AgCu2Ga (space group P4/mmm), +2% biaxial strain in the (001) plane
functional: r2SCAN meta-GGA
a-axis length: 3.016 Å
lattice parameter c: 6.077 Å
crystallographic density Dx: 9.153 g/cm3
mean NN distance: 2.579 Å
shortest Ga–neighbor distance in the first coordination shell: 2.536 Å
longest Ga bond length in the first coordination shell: 2.536 Å

tetragonal Pb2SSe (space group P4/nmm, No. 129), started as Pmn21
functional: WC
remark: doubtful: it includes the strain energy of another functional's geometry
formation enthalpy: -0.53 eV per atom

B2 TiCo (space group Pm-3m), -2.25% uniaxial strain along [111]
functional: SCAN
remark: doubtful
theoretical bandgap energy: 0.00 eV
experimental value: unstrained TiCo (Pm-3m): band gap = 0 eV (a metal, no gap)

trigonal TiSSe (space group P-3m1, No. 164)
functional: PBE+D3(BJ)
formation enthalpy: -1.12 eV per atom

A15 GaMo3, -0.75% uniaxial strain along [001]
functional: PET-OMat-S (machine-learned potential)
V/N: 15.2 A^3/atom
experimental value: unstrained GaMo3 (Pm-3n): volume = 15.05 Å³/atom (35 K, diffraction)

orthorhombic HgZnMgTe3 (space group C222_1, No. 20)
functional: DFT-LDA
remark: doubtful: it includes the strain energy of another functional's geometry
relative energy E_rel (reference: Imm2 ordering): -0.561 meV per atom

W2S3Se, atomically thin sheet, +1.5% uniaxial strain along a shortest lattice vector
functional: DFT-LDA
theoretical minimum direct energy gap: 1.830 eV

tetragonal GeZr3O8 (space group I4/mmm, No. 139), on the lattice of NbZr3O8
functional: DFT (PBE)
mean NN distance: 2.173 Å
average distance from the Ge site to its 8 nearest neighbors: 2.157 Å